Computed values

1. cubic Rb₂SiF₆, under uniaxial strain of -0.5% in the [001] direction: PBE (remark: without LO-TO splitting) top zone-centre optical mode 687 cm⁻¹ [experimental value: unstrained Rb2SiF6 (Fm-3m): highest zone-centre phonon = 732 cm⁻¹ (powder, infrared absorption in Nujol mull)]
2. Sc2O3 (P6/mmm): PBEsol (remark: without LO-TO splitting) top zone-centre optical mode 715 cm⁻¹ [experimental value: Sc2O3 (Ia-3): highest zone-centre phonon = 669 cm⁻¹ (powder, Raman)]
3. lanarkite (Pb₂SO₅): PBEsol (remark: without LO-TO splitting) top zone-centre optical mode 1067 cm⁻¹
4. rock-salt BaS (Fm-3m): PET-OMAD-S (machine-learned potential) (remark: without LO-TO splitting) top zone-centre optical mode 143 cm⁻¹ [experimental value: highest zone-centre phonon = 150 cm⁻¹ (infrared reflection TO mode)]
5. Li₂MgZrO₄ (I-4m2), under uniaxial strain of +1.6% in the [001] direction: rigid-ion Morse (force field) (remark: without LO-TO splitting) top zone-centre optical mode 835 cm⁻¹
6. Sn2SiGeTe8 (Pmmm): MACE-MPA-0 (machine-learned potential) (remark: doubtful: it relaxed to a cell whose proportions differ from the given one's by over 8%; without LO-TO splitting) top zone-centre optical mode 235 cm⁻¹
7. Sr₂MgOsO₆ (Fm-3m): MACE-MPA-0 (machine-learned potential) (remark: without LO-TO splitting) top zone-centre optical mode 774 cm⁻¹
8. AuCu₃O₂ (R-3m): MACE-MPA-0 (machine-learned potential) (remark: without LO-TO splitting) top zone-centre optical mode 557 cm⁻¹
9. sphalerite-type CdSe, under uniaxial strain of +3% in the [001] direction: PBE (remark: without LO-TO splitting) top zone-centre optical mode 157 cm⁻¹ [experimental value: unstrained CdSe (zincblende, F-43m): zone-centre TO phonon = 169 cm⁻¹ (300 K)]
10. K2AgBr3 (P-3m1): LDA (remark: without LO-TO splitting) top zone-centre optical mode 176 cm⁻¹
11. WTi₃O₈ (C2/m): PET-OMat-S (machine-learned potential) (remark: without LO-TO splitting) top zone-centre optical mode 707 cm⁻¹
12. Pb₂NbZrO₆ (P4/mmm): MACE-MPA-0 (machine-learned potential) (remark: without LO-TO splitting) top zone-centre optical mode 615 cm⁻¹
13. Cu2AuIn (F-43m): SevenNet-l3i5 (machine-learned potential) (remark: without LO-TO splitting) top zone-centre optical mode 141 cm⁻¹
14. YIn₂N₃ (P-3m1): MACE-MPA-0 (machine-learned potential) (remark: without LO-TO splitting) top zone-centre optical mode 493 cm⁻¹
15. InAlO₃ (P6₃/mmc), cell parameters taken from InGaO₃: PBEsol (remark: without LO-TO splitting) top zone-centre optical mode 703 cm⁻¹
16. WNbMo2 (Fm-3m): PBE (remark: without LO-TO splitting) top zone-centre optical mode 242 cm⁻¹
17. MoS₂, 2D sheet: Stillinger-Weber (force field) (remark: without LO-TO splitting) top zone-centre optical mode 506 cm⁻¹
18. KLaTi₂O₆ (Amm2): MACE-MPA-0 (machine-learned potential) (remark: without LO-TO splitting) top zone-centre optical mode 740 cm⁻¹
19. TiIrO₄ (Pmmm): MACE-MPA-0 (machine-learned potential) (remark: without LO-TO splitting) top zone-centre optical mode 690 cm⁻¹
20. ZrNbNO₃ (P2₁): PBEsol (remark: without LO-TO splitting) top zone-centre optical mode 769 cm⁻¹
21. beta-SrCN2 (R-3m): PBEsol (remark: without LO-TO splitting) top zone-centre optical mode 2045 cm⁻¹
22. Ag₂SiO₃ (Cmcm): MACE-MPA-0 (machine-learned potential) (remark: without LO-TO splitting) top zone-centre optical mode 1006 cm⁻¹
23. wurtzite GaAs (P6₃mc), (0001)-plane biaxial strain: +0.75%: RPBE (remark: without LO-TO splitting) top zone-centre optical mode 240 cm⁻¹ [experimental value: GaAs (P63mc): highest zone-centre phonon = 267 cm⁻¹ (nanostructure, Raman scattering at room temperature)]
24. TiMoAl₆ (P4/mmm): PET-OMat-S (machine-learned potential) (remark: without LO-TO splitting) top zone-centre optical mode 368 cm⁻¹